Simulation summary

## ZrNiGe half-Heusler
r2SCAN+rVV10 results
heat of formation: -0.87 eV per atom

## monoclinic Al1 Ni2 Pt6 [#12], (001) surface plane, 7.7 Å slab
N12 results
N(E) within ~0.2 eV of E_F: 1.388 states/eV per atom
largest local spin magnetic moment μ_spin: 0.008 μB

## monoclinic Ge3 Ni2 Pd2 Ru4 Si5 [#8]
PET-OMat-S (machine-learned potential) results
heat of formation: -0.43 eV per atom

## orthorhombic Mo3 Nb2 Si10 [#69]
PBEsol results
heat of formation: -0.58 eV per atom

## monoclinic Hf1 Pb1 Se4 Tl2 [#15], V_Pb^{×}, vs. pure elements, 32 atoms/cell
TM results
remark: doubtful: it includes the strain energy of another functional's geometry
formation enthalpy: 2.53 eV

## monoclinic O4 Sc1 V1 [#13], (010) surface plane, 10.4 Å slab
PBEsol results
γ_surf: 0.25 J/m²

## tetragonal Hf1 Sb2 [#129], V_Sb^{×} (5-fold site), supercell of 24 atoms, under antimony-rich conditions
r2SCAN results
formation enthalpy: 2.42 eV

## Au1 Hf2 Pt1, thin film exposing the (001) face, ~13 Å thick, indexed on the ordered crystal's axes
optB88-vdW results
N(E) within ~0.2 eV of E_F: 0.744 states/eV per atom

## monoclinic Ga1 In2 N4 Sc1 [#12], (010) surface plane, 8.0 Å slab
PBEsol results
γ_surf: 2.02 J/m²

## Pt2SSe2Te [Cm]
rVV10 results
N(E) within ~0.4 eV of E_F: 0.285 states/eV per atom

## orthorhombic I2 In1 [#52], (001) surface plane, 16.6 Å slab
PET-OMAD-S (machine-learned potential) results
γ_surf: 0.04 J/m²

## tetragonal Cd1 K1 Na1 S4 Sn1 [#82], (100) surface plane, 17.4 Å slab
PBEsol+D3 results
CBM depth below vacuum: 4.12 eV

## 2H-WSe2, Pt_W, doped with 12.5% platinum
DD-r2SCANH results
theoretical largest energy gap near the Fermi level: 0.723 eV
theoretical E_LUMO − E_HOMO: 0.723 eV
experiment: undoped WSe2 (2H, P63/mmc): band gap = 1.3 eV (time-resolved ARPES)

## orthorhombic O3 Sn1 Sr1 [#20]
HSE06 results
theoretical largest energy gap near the Fermi level: 3.735 eV
theoretical E_LUMO − E_HOMO: 3.735 eV
experiment: O3 Sn1 Sr1 (Pnma): band gap = 3.93 eV

## monoclinic Mg1 Rb2 Se4 Zn2 [#12]
PET-OMat-S (machine-learned potential) results
K_0: 26 GPa

## rhombohedral Cl6 Cs1 I1 [#166]
DD-RSH-CAM results
photon energy at which the absorption coefficient reaches 10 μm⁻¹: 4.329 eV
spectral reflectance at 589 nm: 12.00 %
refractive index at 589 nm: 2.060
extinction coefficient k at 589 nm: 0.000
refractive index at 193 nm: 2.597
extinction coefficient k at 193 nm: 1.955

## orthorhombic Au2 I4 Rb1 Tl1 [#23], (001) surface plane, 4.3 Å slab
r2SCAN results
theoretical E_g (direct): 3.457 eV

## orthorhombic Ba4 Hf3 O12 Ti1 [#38], V_O^{×} (site 1 of 5), supercell of 40 atoms
PBEsol results
remark: doubtful
cell spin magnetic moment: 0.500 μB
largest local spin magnetic moment μ_spin: 0.093 μB

## cubic Mg1 Ni4 Sc1 [#216], Sc_Ni^{×}, supercell of 24 atoms
PBEsol results
N(E) within ~0.4 eV of E_F: 0.720 states/eV per atom

## tetragonal Au4 Sc5 Zr1 [#123], (110) surface plane, 9.4 Å slab
r2SCAN results
γ_surf: 1.23 J/m²

## triclinic Au1 Bi1 Cu5 Sn5 [#1]
PBEsol results
N(E) within ~0.4 eV of E_F: 0.372 states/eV per atom

## trigonal C1 Cr2 Hf4 N5 [#164]
PBEsol results
N(E) within ~0.4 eV of E_F: 0.322 states/eV per atom
degree of spin polarisation around E_F: 2.54 %
largest local spin magnetic moment μ_spin: 2.071 μB

## orthorhombic Co2 Mn1 [#63], (010) surface plane, 12.7 Å slab
mBEEF results
remark: doubtful
vacuum work function: 4.55 eV

## MgRh3In2 [Cmmm]
PBEsol results
average volume per atom: 15.7 Å^3/atom